LaAl3C3 (space group P63/mmc) | DFT-PBE | electronic DOS in a window of about ±0.4 eV centered on the Fermi energy 0.169 states/eV per atom
In2AlP2Sb (space group I-4m2) | DFT-PBE | K0 56 GPa
Fe2CoPd5 (space group P4/mmm), under biaxial strain of -1.5% in the (100) plane | EAM (force field) | E(ε) − E(0) 5.464 meV atom⁻¹ | half-trace of the in-plane stress tensor (compression negative) -4.266 GPa
SbFeO2F2 (space group C2/c), under biaxial strain of +2% in the (100) plane | DFT-PBEsol (remark: doubtful) | hole conductivity effective mass (directional harmonic mean) 0.994 m_0
ferroelectric orthorhombic hafnium(IV) oxide, P = 10 GPa | DFT (r2SCAN) | mean atomic volume 10.6 A^3/atom [measured: HfO2 (P21/c) at ambient pressure: volume = 11.53 Å³/atom (diffraction)]
ordered Hf0.5Ti0.5Se2 (space group P-3m1), lattice fixed to that of HfTiS4 | PBE+D3(BJ) | K0 75 GPa
CdBe2N2 (space group P-3m1) | DFT-PBEsol | computed lowest direct band-gap energy E_dir 1.578 eV
antiperovskite ZnCo3C, spin polarisation off | AM05 (remark: doubtful) | electronic DOS in a window of about ±0.4 eV centered on the Fermi energy 0.983 states/eV per atom
α-cristobalite silicon(IV) oxide (space group P41212) | DFT-PBE | lowest ω_opt(Γ) (< 0 if imaginary) 38.76 cm-1 | ε∞ (isotropic average) 2.220 [measured: electronic permittivity = 2.21 (in the basal plane)]
SnGeSi2O8 (space group Immm) | DFT-PBE | computed lowest direct band-gap energy E_dir 2.507 eV
Pt2NiAg2Cu7 (space group Pmmm), under biaxial strain of -3.6% in the (001) plane | DFT-PBE | electronic DOS in a window of about ±0.4 eV centered on the Fermi energy 0.447 states/eV per atom | E(ε) − E(0) 16.85 meV atom⁻¹ | half-trace of the in-plane stress tensor (compression negative) -6.066 GPa
ordered Ni2Ge0.75Si0.25 (space group Pmm2), +0.75% strain applied along the [010] axis | DFT-PBEsol | electronic DOS in a window of about ±0.4 eV centered on the Fermi energy 0.551 states/eV per atom | E(ε) − E(0) 0.543 meV atom⁻¹ | uniaxial stress (+ tensile, − compressive) 2.014 GPa
YScAlN3 (space group I4mm), P = 6 GPa | DFT-PBEsol | mean atomic volume 11.3 A^3/atom
aluminium | vdW-DF-C09 | mean atomic volume 16.6 A^3/atom [measured: volume = 16.41 Å³/atom (diffraction)]
Cs2AgCoF6 (space group Fm-3m) | DFT (LDA) | mean atomic volume 15.3 A^3/atom
AlP (space group F-43m), on the lattice of AlAs | GW (G₀W₀@PBEsol) | computed lowest direct band-gap energy E_dir 3.176 eV [measured: unstrained AlP (F-43m): smallest direct gap = 3.6 eV (298 K, at zone centre)]